Calculated properties

Q: What does MACE-MPA-0 (machine-learned potential) give for Ba3Mn2FeO9 [P3m1] (+1.5% biaxial strain in the (0001) plane) (remark: doubtful)?
A: The strain-induced change in total energy is 4.464 meV/atom and the average in-plane stress (tensile positive) is 3.534 GPa.

Q: What does PET-OMat-S (machine-learned potential) give for hexagonal Hf$_2$N$_2$Se [P6$_3$/mmc] (-1.6% biaxial strain in the (0001) plane)?
A: The strain-induced change in total energy is 8.317 meV/atom and the average in-plane stress (tensile positive) is -5.691 GPa.

Task: estimate the PBEsol result for tetragonal Cd$_2$MgN$_4$W [I$\bar{4}$2m].
Answer: direction-averaged hole mass m$_h$ (harmonic mean) 2.699 m0

Task: estimate the EAM (force field) result for monoclinic Au$_3$Cu$_3$Pt$_2$ [P2/m] (P2/m order with 67% unlike pairs).
Answer: volume 14.4 Å³/atom

Task: estimate the PBEsol result for rhombohedral Ag$_3$Li$_4$Rh [R$\bar{3}$m].
Answer: computed energy band gap 0.00 eV

Q: What does r2SCAN give for monoclinic B$_4$CoFeNi$_2$ [Pm]?
A: The smallest first-neighbour distance of cobalt is 2.101 Å and the longest Co bond length in the first coordination shell is 2.122 Å.

Task: estimate the HSE06 result for trigonal ordered HgSe$_{0.8}$Te$_{0.2}$ [P3m1] (-1.5% uniaxial strain along [0001], other dimensions held).
Answer: computed energy band gap 0.00 eV

Q: What does PET-OMat-S (machine-learned potential) give for tetragonal CuGd$_2$O$_4$ [I4/mmm] (at 2 GPa)?
A: The volume is 12.8 Å³/atom.
In the lab, CuGd2O4 (I4/mmm) at ambient pressure shows a volume of 12.85 Å³/atom (diffraction).

Task: estimate the r2SCAN+D3(BJ) result for C18H14O2S2 [P-1] (at 2 GPa).
Answer: longest H bond length in the first coordination shell 1.108 Å and (V − V$_0$)/V$_0$ -10.44 %

Task: estimate the r2SCAN result for hexagonal MgP$_2$Tl$_2$ [P6$_3$/mmc].
Answer: second-order elastic constant C$_{33}$ 108.9 GPa, second-order elastic constant C$_{44}$ 14.76 GPa, isotropic Poisson ratio (VRH) 0.299, polycrystalline longitudinal elastic wave velocity v$_l$ 3.488 km/s, transverse elastic wave velocity in the polycrystal 1.867 km/s and elastic Debye temperature θ$_D$ 214.8 K

Q: What does r2SCAN give for orthorhombic AlNNb$_3$ [Cmcm]?
A: The computed energy band gap is 0.00 eV.

Task: estimate the HSE06+D3 result for N [P63/mmc] (at 0.5 GPa).
Answer: volume 19.7 Å³/atom

Q: What does HSE06 give for Sc3PtMn2 [P4/mmm]?
A: The volume is 19.5 Å³/atom.

Task: estimate the r2SCAN result for HgTe [P3221] (-2.4% uniaxial strain along [0001]).
Answer: computed energy band gap 0.88 eV
In the lab, unstrained HgTe (zincblende, F-43m) shows a band gap of 0.0 eV (298 K, zero-gap, direct).

Q: What does r2SCAN+D3(BJ) give for CH3N3O2Se [P-1] (at 2 GPa)?
A: The longest O bond length in the first coordination shell is 1.611 Å and the (V − V$_0$)/V$_0$ is -9.065 %.

Q: What does HSE06 give for Na2ScBiSe2S2 [P2/m] (+0.5% biaxial strain in the (001) plane)?
A: The computed E$_g$^dir is 2.694 eV, the 50th-percentile optical transition energy is 5.261 eV, the strain-induced change in total energy is 0.263 meV/atom and the average in-plane stress (tensile positive) is 0.548 GPa.